NbN (I41md), (001) plane strained biaxially by -2.4%
functional: HSE06
theoretical VBM–CBM gap: 0.69 eV
expt.: unstrained NbN (phase not stated): band gap 0 eV (a metal, no gap)

ZrAl (Pnma)
functional: r2SCAN
a-axis lattice constant: 5.763 angstrom
b-axis length: 4.662 angstrom
lattice parameter c: 5.772 angstrom
crystallographic density Dx: 5.062 g/cm3
nearest-neighbor distance averaged over all atoms: 2.868 angstrom
expt.: ZrAl (Cmcm): density 5.022 g/cm³ (X-ray density)

TiPd3Zn2 (P4/mmm)
functional: r²SCAN+D3(BJ)
electronic density of states near the Fermi level (within about 0.2 eV): 0.366 states/eV per atom
spin polarization ratio near the Fermi energy: 25.87 %
maximum atom-resolved spin moment: 0.667 μ_B

CsGaS2-mC16
functional: r2SCAN
cell volume per atom: 31.6 Å³ per atom
expt.: volume 30.83 Å³/atom (diffraction)

FeN (I4/mmm)
functional: r2SCAN
cell volume per atom: 8.9 Å³ per atom
expt.: FeN (F-43m): volume 9.99 Å³/atom (diffraction)

PtNiAl2 (Fm-3m)
functional: mBEEF
electronic density of states near the Fermi level (within about 0.2 eV): 0.369 states/eV per atom
Fermi velocity averaged over the Fermi surface: 8.311 10⁵ m/s

Rb2NaZnF6 (Fm-3m)
functional: SevenNet-0 (machine-learned potential)
cell volume per atom: 16.1 Å³ per atom

Mo3PdSe8 (R-3)
functional: v2-sregTM
net spin moment: 0.34 μB/atom

SnMoS4 (Cm), on the lattice of SnMoSe4
functional: r²SCAN+rVV10
electronic density of states near the Fermi level (within about 0.2 eV): 0.296 states/eV per atom

Al4N2PAs (I-4)
functional: PBEsol
cell volume per atom: 15.0 Å³ per atom

CdGa2Te4 (P-42m)
functional: LDA
cell volume per atom: 30.8 Å³ per atom
expt.: CdGa2Te4 (I-4): volume 31.32 Å³/atom (diffraction)

Mg2PtAg (Fm-3m)
functional: HSE06
theoretical VBM–CBM gap: 0.00 eV

InGaAl4As6 (P3m1)
functional: PET-MAD-S 1.6 (machine-learned potential)
remark: without LO-TO splitting
ω_max(Γ): 383 cm-1

NiCo2SiGe (P-6m2)
functional: LDA
cell volume per atom: 11.7 Å³ per atom

Pt3Cu2 (R-3m), at p = 16 GPa
functional: HSE06
cell volume per atom: 13.2 Å³ per atom

Au9InSb2 (P-3m1)
functional: r²SCAN+rVV10
remark: doubtful
electronic density of states near the Fermi level (within about 0.4 eV): 0.300 states/eV per atom